Experiment gives LaCo2B2 (I4/mmm) a band gap of 0 eV (metallic, no gap). PBE gives LaCo2B2 (I4/mmm) a theoretical band gap of 0.00 eV.